{"compound": "tetragonal Ge1 Sb2 Te4", "space_group": "I-4m2, No. 119", "system": "at 1 GPa", "method": "WC", "volume per atom [A^3/atom]": 30.9}
{"compound": "W3MoSe8", "space_group": "Pmm2", "system": "+1.5% uniaxial strain along [010]", "method": "PBE+D3(BJ)", "calculated direct band gap [eV]": 1.068}
{"compound": "monoclinic ordered PdSe1.5S0.5", "space_group": "P2_1, No. 4", "method": "DFT (r2SCAN)", "average DOS within approximately ±0.4 eV of the Fermi level [states/eV per atom]": 0.218}
{"compound": "monoclinic B4 Co1 Cr1 Ni2", "space_group": "Pm, No. 6", "method": "SevenNet-l3i5 (machine-learned potential)", "compression modulus [GPa]": 261}
{"compound": "orthorhombic Fe2 O5 Sr3", "space_group": "Immm, No. 71", "system": "+0.5% biaxial strain in the (001) plane", "method": "DFT-LDA", "remark": "doubtful", "magnetic moment per atom [Bohr magnetons per atom]": 0.51}
{"compound": "spinel Y2CdS4", "system": "+1% biaxial strain in the (001) plane", "method": "DFT-LDA", "hole effective mass mh* harmonically averaged over directions [m_0]": 0.505, "strain energy [meV/atom]": 0.880, "mean in-plane normal stress in the tension-positive convention [GPa]": 0.612}
{"compound": "Ga5AlP6", "space_group": "P3m1", "system": "+6.75% shear strain between [0001] and [1-100]", "method": "GW (G0W0 from PBE)", "calculated energy band gap [eV]": 1.60}
{"compound": "PtCu3", "space_group": "Pm-3m", "method": "PW91", "compression modulus [GPa]": 161}
{"compound": "Rb5Cl3Br2", "space_group": "Immm", "method": "DFT (PBE)", "remark": "doubtful", "hole effective mass mh* harmonically averaged over directions [m_0]": 1.981}
{"compound": "tetragonal In1 N3 Sc1 Y1", "space_group": "I4mm, No. 107", "system": "+2% biaxial strain in the (100) plane", "method": "DFT (r2SCAN)", "min. optical phonon freq. at Γ (imag. as negative) [1/cm]": 100.7}
{"compound": "tetragonal Al2 Co2 Ti1 W1", "space_group": "P-4m2, No. 115", "method": "AM05", "calculated energy band gap [eV]": 0.00}
{"compound": "tetragonal Ag1 Al4 Co1 Ni2", "space_group": "P4/mmm, No. 123", "method": "DFT (PBE)", "average DOS within approximately ±0.2 eV of the Fermi level [states/eV per atom]": 0.504}
{"compound": "tetragonal Co9 Eu1 Ge4", "space_group": "I4/mcm, No. 140", "method": "PBE+U", "unit-cell parameter a [Å]": 7.908, "lattice constant c [Å]": 11.88}
{"compound": "CdSn4SeTe4", "space_group": "I4mm", "method": "DFT (PBEsol)", "calculated energy band gap [eV]": 0.00}
{"compound": "tetragonal Ga2 Mn1 Se4", "space_group": "I-42m, No. 121", "system": "-1.6% biaxial strain in the (001) plane", "method": "SevenNet-0 (machine-learned potential)", "strain energy [meV/atom]": 2.442, "mean in-plane normal stress in the tension-positive convention [GPa]": -0.964}
{"compound": "orthorhombic Mn1 Ni1 O5 Pb2", "space_group": "Ima2, No. 46", "method": "DFT (r2SCAN)", "largest single-site spin moment (m_max) [μB]": 3.550}
{"compound": "orthorhombic O4 Si1 Ti1", "space_group": "Cmmm, No. 65", "system": "+1.6% uniaxial strain along [100]", "method": "DFT (PBE)", "min. optical phonon freq. at Γ (imag. as negative) [1/cm]": -109.8}
{"compound": "trigonal S4 Sn1 Ti1", "space_group": "P-3m1, No. 164", "system": "on the lattice of HfSnS4", "method": "LDA (VWN)", "remark": "doubtful", "electron effective mass [m_0]": 0.76}
{"compound": "GaScAlN3", "space_group": "Imm2", "method": "DFT-LDA", "hole effective mass mh* harmonically averaged over directions [m_0]": 0.514}
{"compound": "cubic O7 Re2 Zn2", "space_group": "Fd-3m, No. 227", "method": "DFT (PBEsol)", "formation energy per atom [eV atom⁻¹]": -1.31}
{"compound": "trigonal ordered In0.125Ga0.875Se0.875S0.125", "space_group": "P3m1, No. 156", "system": "+0.75% shear strain between [1-100] and [0001]", "method": "PBE+D3(BJ)", "electron effective mass [m_0]": 0.12}
{"compound": "monoclinic B6 N5 P1", "space_group": "Cm, No. 8", "method": "HSE06@PBE", "calculated direct band gap [eV]": 3.119}
{"compound": "cubic perovskite KMgF3", "space_group": "Pm-3m, No. 221", "system": "-1% biaxial strain in the (110) plane", "method": "SevenNet-l3i5+D3(BJ) (machine-learned potential)", "volume per atom [A^3/atom]": 12.8, "lab value": "unstrained KMgF3 (Pm-3m): volume = 12.67 Å³/atom (diffraction)"}
{"compound": "GeSiO4", "space_group": "Cmmm", "system": "+2% biaxial strain in the (100) plane", "method": "DFT (PBEsol)", "maximum distance from Si to its first-shell neighbors [Å]": 1.831, "ε⊥ (normal to the (100) plane) [%]": -0.692}
{"compound": "hexagonal Al1 As3 B2", "space_group": "P-6m2, No. 187", "system": "at 8 GPa", "method": "DFT (r2SCAN)", "average DOS within approximately ±0.4 eV of the Fermi level [states/eV per atom]": 0.244}
{"compound": "orthorhombic Hf1 O2", "space_group": "Pbca, No. 61", "system": "+1.6% biaxial strain in the (001) plane", "method": "SevenNet-0 (machine-learned potential)", "strain energy [meV/atom]": 7.228, "mean in-plane normal stress in the tension-positive convention [GPa]": 6.145}
{"compound": "tetragonal Ge1 O2", "space_group": "I-4m2, No. 119", "system": "+2% biaxial strain in the (100) plane, other dimensions held", "method": "DFT-LDA", "strain energy [meV/atom]": 2.441, "mean in-plane normal stress in the tension-positive convention [GPa]": 1.142}
{"compound": "rhombohedral As7 Ga3 In4", "space_group": "R3m, No. 160", "system": "-3% biaxial strain in the (0001) plane", "method": "HSE06+D4", "calculated energy band gap [eV]": 0.53}
{"compound": "hexagonal Ba1 S3 Sn1", "space_group": "P6_3/mmc, No. 194", "method": "PET-OMat-S (machine-learned potential)", "min. optical phonon freq. at Γ (imag. as negative) [1/cm]": -62.68}
{"compound": "Br1 Ge2 P1", "system": "two-dimensional structure, +2% biaxial strain in its plane", "method": "DFT (PBEsol)", "electron effective mass [m_0]": 0.18}
{"compound": "orthorhombic Ag1 Al2 Cu1", "space_group": "Pmm2, No. 25", "system": "+3% uniaxial strain along [001]", "method": "DFT (PBE)", "average DOS within approximately ±0.2 eV of the Fermi level [states/eV per atom]": 0.274, "mean magnitude of the group velocity on the Fermi surface [10⁵ m/s]": 8.299, "strain energy [meV/atom]": 3.335, "σ_uniaxial (tensile > 0) [GPa]": 2.201}
{"compound": "Bi2 Te3", "system": "two-dimensional structure", "method": "r2SCAN+SOC", "ionisation energy [eV]": 5.50}